PET-MAD, in a cluster expansion on structures that the potential relaxed and DFT didn't predicts that In2SnTe (space group I-42d) (pair: Sn Te) has an ordering energy by a learned potential's cluster expansion of 40 meV per atom.
PBEsol gives Ba7GeTa16O48 (space group P31m) a net magnetic moment of 0.00 μB/atom.
r2SCAN+rVV10 gives realgar (As4S4) a density of 3.55 g/cm³, an energy above competing phases of -11 meV/atom and a cohesive energy of 3.23 eV/atom. In the lab, it shows a density of 3.59 g/cm³ (realgar, calculated from X-ray cell).
r2SCAN gives La2CCl (space group R-3m) a formation energy of -1.26 eV/atom.
r2SCAN predicts that Ti5Sn3(0001) (space group P63/mcm) has an adsorption energy of whole H2O in r2SCAN of -1.00 eV.
r2SCAN predicts that P at infinite dilution in ZrNb5C5 (space group C2/m) has a heat of solution of P on C's site of -0.01 eV, a heat of solution of P on C's site at saturation of 2.40 eV and a change of volume by one atom of P on C's site of 10.7 Å³.
r2SCAN+rVV10 predicts that HgBe2S3 (space group Fdd2) has a density of 5.00 g/cm³, an energy above competing phases of 67 meV/atom and a cohesive energy of 3.79 eV/atom.
r2SCAN predicts that Pt2InSn (space group P63/mmc) has a formation energy of -0.46 eV/atom.
r2SCAN+rVV10 predicts that Zr3PtC (space group Cmcm) has a formation energy of -0.95 eV/atom.
r2SCAN gives alpha-SrSiO3 (space group C2/c) a bulk modulus of 80 GPa. In the lab, SrSiO3 (Pm-3m) shows a bulk modulus of 211 GPa (diamond-anvil cell P-V data).
HSE06+D3 predicts that CdIn2GeN4 (space group I-42m) has a net magnetic moment of 0.00 μB/atom.
HSE06 gives pyrochlore Y2Mn2O7 a calculated band gap of 2.71 eV.
PET-OMat corrected by r2SCAN, by classical dynamics at 300 K gives Ca4Mn2O7 (space group Cmce) (temperature: 1600) a linear thermal expansion at 300 K in dynamics under a potential corrected by DFT of 15.5 10⁻⁶/K.
r2SCAN predicts that U2Rh3Ge5 (space group Cmc21) has a volume of 17.8 Å³/atom.
HSEsol predicts that Ca2ZnN2 (space group I4/mmm) has a volume of 15.6 Å³/atom. When it is measured, the volume is 16.26 Å³/atom (diffraction).
r2SCAN predicts that NiGa2Se4 (space group C2) has a density of 5.12 g/cm³ and a cohesive energy of 3.49 eV/atom.
r2SCAN gives Ca5LaPd6 (space group Cmmm) a formation energy of -0.70 eV/atom.
r2SCAN+U ΔSCF gives Ca2AlF7 (space group Pnma) a Stokes shift of Ce³⁺ of 0.15 eV.
r2SCAN+rVV10 gives In3AsSe6 (space group Pm) a volume of 25.1 Å³/atom.
HSE06 (on a learned potential's structures, which DFT didn't relax again where its forces were small, with any size correction from that potential's own relaxations, and in HSE06's lattice) gives PbNb2O6 (space group C2/c) a migration barrier for interstitial Cu along the easiest path, by HSE06 of 0.725 eV.
r2SCAN gives Ba2NbO4 (space group I4/mmm) a density of 6.36 g/cm³, an energy above competing phases of 6 meV/atom, a cohesive energy of 6.15 eV/atom and a states at Fermi level of 0.30 per eV per atom.
HSE06 predicts that double perovskite LiBa2ReO6 has a calculated band gap of 3.24 eV.
r2SCAN gives Ga2AlN3 (space group Cmc21) a bulk modulus of 202 GPa.
r2SCAN+rVV10 predicts that PdCd8Zn7Sn16Sb32 (space group P-4) has a volume of 32.6 Å³/atom.